At the r2SCAN meta-GGA level, HgCdC4N4S4 [I-4] shows a calculated minimum direct band gap of 2.919 eV. As measured, it has a band gap of 3.27 eV.